C2H12Cl6N6Sn (C2/c): calculated and measured properties

Volume. Calculations give 13.33 Å³/atom with r2SCAN+rVV10. Measurements give 14.21 Å³/atom (298 K, diffraction).